CuFe₄Mn₇O₁₆ [C222, no. 21]; PBE+U; volume per atom 11.4 Å³ per atom
In₂Ca₂O₅ [Ima2, no. 46]; DFT-PBEsol; volume per atom 14.0 Å³ per atom
Ba2ZnS3 [Pnma], -1% biaxial strain in the (001) plane; WC; volume per atom 25.4 Å³ per atom [measured: unstrained Ba2ZnS3 (Pnma): volume = 26.74 Å³/atom (diffraction)]
NbTaC₂ [P4/mmm, no. 123]; DFT-PBEsol; volume per atom 11.0 Å³ per atom
PbCdSe2 [R-3m], at 1 GPa; MACE-MPA-0 (machine-learned potential); volume per atom 26.1 Å³ per atom
Cd₆Se₅Te [Cm, no. 8]; MACE-MPA-0 (machine-learned potential); volume per atom 31.3 Å³ per atom
CoZn4O5 [P3m1]; DFT-PBEsol; volume per atom 11.5 Å³ per atom
GaInN₂ [Cm, no. 8], -1.5% biaxial strain in the (010) plane; GFN1-xTB (tight binding); volume per atom 14.7 Å³ per atom
rocksalt PbSe [Fm-3m, no. 225]; DFT-PBEsol; volume per atom 28.4 Å³ per atom [measured: volume = 28.45 Å³/atom (120 K, diffraction)]
L10 NiFe [P4/mmm], +0.5% uniaxial strain along [100]; SevenNet-0 (machine-learned potential); volume per atom 11.3 Å³ per atom [measured: unstrained NiFe (P4/mmm): volume = 11.49 Å³/atom (diffraction)]
ZnCdTe₂ [R3m, no. 160], -2.4% biaxial strain in the (0001) plane; PBE+D3; volume per atom 30.9 Å³ per atom
Sr₃PBi [Pm-3m, no. 221]; r2SCAN+SOC; volume per atom 38.2 Å³ per atom
MgGePBi [R3m, no. 160], at 4 GPa; revPBE; volume per atom 25.1 Å³ per atom
LiNaC₂ [Imm2, no. 44], +1% biaxial strain in the (010) plane; PBE+D4; volume per atom 15.5 Å³ per atom
ZrTi3Si2Ge2 [Pm]; PET-OMAD-S (machine-learned potential); volume per atom 15.8 Å³ per atom
Ga₂NiS₄ [C2/m, no. 12]; rev-vdW-DF2; volume per atom 19.4 Å³ per atom
InBN₂ [Cmm2, no. 35]; r2SCAN+rVV10; volume per atom 13.8 Å³ per atom
Zr₃CN₂ [C2/m, no. 12], C2/m order with 56% unlike pairs; DFT-r2SCAN; volume per atom 12.4 Å³ per atom
Al₂BiLaO₆ [I-42m, no. 121], at 1.5 GPa; DFT-PBE; volume per atom 11.0 Å³ per atom
Si5Ge2Sn3 [Cm], +2% biaxial strain in the (001) plane; DFT-PBEsol; volume per atom 24.8 Å³ per atom
MnFeB8 [P2/m], -2% uniaxial strain along [001]; PET-OMat-S (machine-learned potential); volume per atom 7.1 Å³ per atom
BeHgZn2Te4 [C2]; SevenNet-0 (machine-learned potential); volume per atom 29.3 Å³ per atom
AlCuO₂ [R-3m, no. 166]; MACE-MPA-0 (machine-learned potential); volume per atom 9.7 Å³ per atom [measured: volume = 10.04 Å³/atom (diffraction)]
MoW₄C₅ [Cm, no. 8]; DFT-PBEsol; volume per atom 10.3 Å³ per atom